First-principles data

1. NbTaSb₂ (space group Cm): DFT (PBE) ΔEf -0.05 eV per atom
2. Cr₂Ti₂SrO₉ (space group Pmmn): PBE+U ΔEf -2.83 eV per atom
3. Ta2MoHg (space group Fm-3m): DFT (PBEsol) ΔEf 0.27 eV per atom
4. Cd₄Ni₂Lu₅ (space group Pbam): DFT (PBE) ΔEf -0.40 eV per atom
5. SnNb₃ (space group Pm3̄m): PET-MAD-S 1.6 (machine-learned potential) ΔEf -0.12 eV per atom; vs measured: NbSn0.3333 (alloy, Pm-3n): formation enthalpy = -21.59 kJ/mol (298 K, Knudsen effusion mass spectrometry at high temperature)
6. SnSb (space group P6̄m2): PET-OMAD-S (machine-learned potential) ΔEf 0.10 eV per atom
7. Co3O4 (space group Fd-3m): DFT (PBE) ΔEf -1.05 eV per atom; vs measured: formation enthalpy = -866.7 kJ/mol (298 K)
8. SnPbNF (space group Amm2): SCAN (remark: doubtful: it includes the strain energy of another functional's geometry) ΔEf -0.54 eV per atom
9. PbSi₅C₄Ge₂ (space group R3): MACE-MPA-0 (machine-learned potential) ΔEf 0.32 eV per atom
10. RuHfSr₂O₆ (space group I4/m): DFT (PBEsol) ΔEf -2.68 eV per atom
11. TiSnO4 (space group Cmmm): SevenNet-0 (machine-learned potential) ΔEf -2.37 eV per atom
12. TiHfBa₂Se₆ (space group P3̄m1): DFT (PBEsol) ΔEf -1.56 eV per atom
13. beta-GaN: DFT-LDA ΔEf -0.71 eV per atom; vs measured: GaN (P63mc): formation enthalpy = -160 kJ/mol
14. Ag₃Mg (space group Cmmm): PET-OMAD-S (machine-learned potential) ΔEf -0.12 eV per atom
15. Sn₂VS₆ (space group P3̄m1): DFT-LDA (remark: doubtful: it includes the strain energy of another functional's geometry) ΔEf -0.61 eV per atom
16. CuCdF₃ (space group P2/m): DFT (PBE) ΔEf -1.62 eV per atom
17. Ge₂SbScO₅ (space group P3m1): SevenNet-0 (machine-learned potential) (remark: doubtful: it includes the strain energy of another functional's geometry) ΔEf -1.59 eV per atom
18. Sn2GeS3 (space group P-3m1): DFT (PBEsol) (remark: doubtful: it includes the strain energy of another functional's geometry) ΔEf -0.37 eV per atom
19. Sn₆Mn₆Sc (space group P6/mmm): PET-OMat-S (machine-learned potential) ΔEf -0.14 eV per atom
20. AlB₃N₃P (space group Pmm2): r2SCAN+D3(BJ) (remark: doubtful: it includes the strain energy of another functional's geometry) ΔEf -0.32 eV per atom
21. CuPt₃ (space group P6̄m2): r2SCAN meta-GGA (remark: doubtful: it includes the strain energy of another functional's geometry) ΔEf -0.05 eV per atom
22. Mo₄S₅SeTe₂ (space group Cm): PBE+rVV10L (remark: doubtful: it includes the strain energy of another functional's geometry) ΔEf -0.73 eV per atom
23. WTaZrSi₆ (space group P2): DFT (PBE) ΔEf -0.44 eV per atom
24. Cr2OSI2 (space group Pmm2): DFT (PBEsol) (remark: doubtful: it includes the strain energy of another functional's geometry) ΔEf -0.87 eV per atom